DFT results

We ran DFT (PBE) on orthorhombic ZnSnPAs in #24 (biaxially strained by -2% in the (001) plane) and found that its calculated smallest direct gap is 0.173 eV. When tetragonal Ca$_{2}$YCP in #123 is calculated with r2SCAN meta-GGA, the formation energy is -0.6 eV per atom. When hexagonal VMo$_{2}$N$_{3}$ in #187 (+2.4% equibiaxial strain in (11$\bar{2}$0), other strain components zero) is calculated with PET-OMat-S (machine-learned potential), the energy relative to the unstrained cell is 28.84 meV/atom and the mean in-plane stress, positive in tension is 18.92 GPa. We ran r2SCAN meta-GGA on rhombohedral MgZnSi$_{2}$O$_{6}$ in #146 and found that its formation energy is -2.7 eV per atom. We ran DFT (PBEsol) on Sn2N2S in P63/mmc and found that its lowest optical phonon at the zone centre (negative if imaginary) is -36.92 cm⁻¹. We ran r2SCAN meta-GGA on orthorhombic ZnSiN$_{2}$ (under 15 GPa) and found that its electron effective mass is 0.37 electron masses. When orthorhombic TiRh$_{2}$CuAl$_{8}$ in #65 is calculated with MACE-MPA-0 (machine-learned potential), the volume is 18 Å³ per atom. We ran r2SCAN meta-GGA on cubic CsTlCl$_{3}$ in #225 and found that its lattice constant a is 11.17 Å, its density is 4.226 g/cm³, its mean distance to the nearest neighbour is 2.914 Å, its shortest distance from Cl to its first shell of neighbours is 2.607 Å and its longest distance from Cl to its first shell of neighbours is 2.607 Å. When TiPd2Hg in Fm-3m is calculated with PET-OMAD-S (machine-learned potential) (remark: without LO-TO splitting), the highest zone-center phonon is 170 cm⁻¹. We ran DFT (PBE) on rhombohedral CoAl in #166 (NSP calculation) and found that its lattice constant a is 2.698 Å, its lattice constant c is 11.64 Å, its density is 5.833 g/cm³ and its mean distance to the nearest neighbour is 2.488 Å. When CoAl (cubic, Pm-3m) is measured, the density is 6.04 g/cm³ (theoretical density). We ran r2SCAN meta-GGA on B1 InN and found that its volume is 13 Å³ per atom. When InN (P63mc) is measured, the volume is 15.39 Å³/atom (diffraction). We ran DFT (PBEsol) on trigonal Al$_{2}$ScN$_{3}$ in #156 (ε_[1$\bar{1}$00] = +4.5%, uniaxial) (remark: without LO-TO splitting) and found that its highest zone-center phonon is 784 cm⁻¹. We ran DFT (PBE) on orthorhombic TiCoGe$_{2}$ in #31 and found that its formation energy is -0.2 eV per atom. When monoclinic ordered Sn$_{0.75}$Ge$_{0.25}$Se in #6 (biaxially strained by +1% in the (001) plane) is calculated with rev-vdW-DF2, the calculated band gap is 0.6 eV. We ran DFT (PBE) on tetragonal Na$_{2}$TaNbO$_{6}$ in #83 (biaxially strained by +3% in the (001) plane) and found that its lattice constant a is 5.709 Å, its lattice constant c is 3.955 Å, its density is 5.357 g/cm³, its mean distance to the nearest neighbour is 2.143 Å, its shortest distance from Na to its first shell of neighbours is 2.714 Å and its longest distance from Na to its first shell of neighbours is 2.942 Å. We ran DFT (PBEsol) on monoclinic GaSb$_{3}$Se$_{2}$Te$_{4}$ in #8 and found that its mean distance from the Ga site to its 6 nearest neighbours is 2.925 Å.